First-principles data

Formula  Space group  System  Functional  Remark  Result  observed
Ge3Si4  #8  neutral vacancy on the Si sublattice (site 6 of 8), 42-atom cell  LDA  -  mean outward NN displacement Δr around the defect -0.528 angstrom; maximum atomic displacement in the host lattice 1.858 angstrom  -
chalcopyrite AgGaS2  I-42d  neutral Ag-on-Ga antisite, 32-atom cell, from the pure elements  SCAN  doubtful: it includes the strain energy of another functional's geometry  defect formation enthalpy ΔH_f 3.12 eV  -
(11-20)-oriented aluminium oxide surface  #148  9.6 Å film  PBE  -  calculated band gap 3.76 eV  bulk Al2O3 (α, R-3c): band gap 8.8 eV (direct)
Ga4SSeTe2  #6  two-dimensional crystal, 2 layers  PBE  doubtful  IP 5.28 eV  -
Sn3S2Se4  R3  sheet, 2 layers  LDA  doubtful  CBM depth below vacuum 5.91 eV  -
Al3B2InN6  #1  -  PET-OMat-S (machine-learned potential)  -  mean atomic volume 9.5 Å³/atom  -
Ge2SeS3  P1  -  HSE06  doubtful: it includes the strain energy of another functional's geometry  ΔH_mix relative to GeSe2 (Fdd2) and GeS2 (Fdd2) 8.013 meV atom⁻¹  -
PdAuSn8  C222  -  PBEsol  -  lowest zone-centre optic mode frequency (negative when imaginary) 38.93 cm⁻¹  -
MoS2Se2Ta  #156  substitutional As impurity at the S site (next to 3 Ta), 1 in 8  r²SCAN  doubtful: it includes the strain energy of another functional's geometry  ΔE_sub 2.29 eV  -
(0001)-oriented β-silicon nitride surface  #176  5.8 Å film  PBEsol  -  IP 6.23 eV  -
SiGeS2Se2  -  Sb substituting for Ge in a sheet, 25% Sb  PBEsol  doubtful: the k-mesh, or the interpolation on it, may be too coarse  work function 5.31 eV  -
alpha-tungsten  -  -  PBEsol  -  mean density of states in a window of roughly ±0.2 eV centred on E_F 0.449 states/eV per atom; average Fermi velocity 8.232 10⁵ m/s  -
As2Co2Sr  #139  -  r²SCAN  -  mean density of states in a window of roughly ±0.4 eV centred on E_F 0.556 states/eV per atom; spin polarization around the Fermi energy 13.79 %; largest atomic spin magnetic moment 0.739 μB  -
InAlO3  C2/m  -  WC  -  CBM effective mass 0.28 m_0  -
hexagonal germanium oxide  -  neutral Li interstitial defect, 27-atom cell  PBEsol  -  maximum atomic displacement in the host lattice 0.181 angstrom  -
(10-10)-oriented hexagonal iron germanide surface  -  15.8 Å film  PBE  -  mean nearest-neighbour (NN) spacing 2.451 angstrom; geometric slab thickness excluding atomic radii 14.21 angstrom; minimum interatomic distance 2.412 angstrom  -
(11-20)-oriented NbSiTa surface  #156  8.4 Å film  PBE  -  mean density of states in a window of roughly ±0.2 eV centred on E_F 0.824 states/eV per atom  -
GeSe  -  sheet  HSEsol  -  IP 4.47 eV  -
TiMoCoAl5  P4/mmm  Sc substituting for Mo, 1 in 4  PBEsol  doubtful: it includes the strain energy of another functional's geometry  ΔE_sub -0.53 eV  -
Al2CS  #156  substitutional Sn impurity at the Al site (4-fold site), 1 in 18  LDA  doubtful: it includes the strain energy of another functional's geometry  ΔE_sub 3.73 eV  -
WVS2Se2  P3m1  neutral Se-on-S antisite (next to 3 V), 24-atom cell  PBE  -  mean density of states in a window of roughly ±0.4 eV centred on E_F 0.260 states/eV per atom; spin polarization around the Fermi energy -21.59 %; net spin magnetic moment per cell 3.434 μB; largest atomic spin magnetic moment 1.041 μB  -
(001)-oriented Ge4Si2Ta3 surface  #5  20.0 Å film  optB86b-vdW  -  work function 4.49 eV  -
ZrSi2-type hafnium digermanide  -  substitutional Bi impurity at the Ge site (6-fold site), 5% Bi  PBE  -  mean density of states in a window of roughly ±0.4 eV centred on E_F 0.333 states/eV per atom  -
Ga4SSe2Te  #156  neutral vacancy on the Se sublattice (site 1 of 2), 32-atom cell  HSE06+D3(BJ)  -  calculated widest gap in the density of states around E_F 0.408 eV; calculated energy gap between occupied and unoccupied states 0.408 eV  -
GaAlSb2  Cm  -  PBE  -  enthalpy of formation 0.04 eV/atom  -
GaIn5SSe5  #8  two-dimensional crystal, 1 layer  PBE+D3(BJ)  -  enthalpy of formation -0.45 eV/atom  -
2H-copper gallium oxide  -  neutral vacancy on the Ga sublattice, 32-atom cell  PBEsol  -  mean outward NN displacement Δr around the defect 0.119 angstrom; maximum atomic displacement in the host lattice 0.152 angstrom  -
Ga5P2As3  Cm  (010) surface, 3.9 Å film  PBEsol+D3  -  calculated band gap 1.64 eV  bulk GaAs0.6P0.4 (alloy, F-43m): band gap 1.91 eV (300 K)
MoSe4Sn  #187  -  PBE  -  mean density of states in a window of roughly ±0.4 eV centred on E_F 0.307 states/eV per atom  -
(010)-oriented GaIn2Sb3 surface  #44  13.5 Å film  r²SCAN  -  CBM depth below vacuum 4.11 eV  -
(010)-oriented Si4TiV surface  #38  3.5 Å film  AM05  -  work function 4.34 eV  -
D022 NbAl3  I4/mmm  (100) surface, 3.8 Å film  PBEsol  -  mean density of states in a window of roughly ±0.2 eV centred on E_F 0.978 states/eV per atom  -